Calculated properties

We ran PET-OMAD-S (machine-learned potential) on HgGeS [Pmn21] and found that its shear modulus (Hill average) is 10.76 GPa, its Young's modulus (Hill average) is 28.00 GPa, its Poisson's ratio (Hill average) is 0.301, its longitudinal speed of sound in a polycrystal is 2.242 km/s, its transverse speed of sound in a polycrystal is 1.197 km/s and its elastic Debye temperature is 141.0 K.
We ran PBEsol+D3 on C12H18Cd2Cl4N6S2 [P-1] and found that its theoretical smallest direct gap is 3.208 eV.
When AsGaCl6 [R-3] is calculated with SevenNet-0 (machine-learned potential), the shear modulus (Hill average) is 16.86 GPa, the Young's modulus (Hill average) is 41.36 GPa, the elastic constant C11 is 40.12 GPa, the elastic constant C12 is 7.17 GPa, the elastic constant C13 is 20.64 GPa and the elastic constant C33 is 65.57 GPa.
We ran PET-OMAD-S (machine-learned potential) on Pt4AgPdSi2 [Cm] and found that its volume is 14.8 Å³ per atom.
When Ba3Bi2Se7 [I4/mmm] is calculated with LDA (remark: doubtful: it includes the strain energy of another functional's geometry), the formation energy is -1.01 eV per atom.
When Ba2GeS3 [No. 15] (at the lattice parameters of Sr2GeS3) is calculated with r2SCAN, the median energy of the optical transitions is 5.128 eV.
When C6H10N22O4 [No. 2] (P = 3 GPa) is calculated with rVV10 (remark: without LO-TO splitting), the highest zone-center phonon frequency is 3429 cm⁻¹. In the lab, C6H10N22O4 (P-1) at ambient pressure shows a highest zone-centre phonon of 3417 cm⁻¹ (infrared).
We ran r2SCAN on Hg5Cd3S4Se4 [No. 156] and found that its formation energy is -0.44 eV per atom.
When Zn3PdBa [No. 221] is calculated with SG4, the Poisson's ratio (Hill average) is 0.326, the longitudinal speed of sound in a polycrystal is 3.838 km/s, the transverse speed of sound in a polycrystal is 1.949 km/s and the elastic Debye temperature is 229.1 K.
We ran SOGGA on Al2CdGeO6 [No. 164] (remark: doubtful: it includes the strain energy of another functional's geometry) and found that its formation energy is -2.02 eV per atom.
When PtSe2 [No. 205] is calculated with vdW-DF2, the density of states within about 0.4 eV of the Fermi level is 0.642 states/eV per atom.
We ran PET-OMat-S (machine-learned potential) on Pt5Yb [No. 191] and found that its formation energy is -0.67 eV per atom.
We ran r2SCAN on Ga6Ba4O12S [No. 217] (at the lattice parameters of Sr4Ga6O12S) and found that its median energy of the optical transitions is 9.574 eV.
We ran revTPSS on Be2Hg2MgTe5 [No. 119] and found that its hole mass (harmonic mean over directions) is 0.230 m_e.
We ran MACE-MPA-0 (machine-learned potential) on CuBa2B2O6 [No. 166] and found that its volume is 13.1 Å³ per atom. In experiments on CuBa2B2O6 (Pnma), the volume is 14.30 Å³/atom (diffraction).
When PtCo2FeN [No. 123] (under biaxial strain of +2% in the (001) plane) is calculated with PBEsol, the strain normal to the (001) plane is -1.388 %.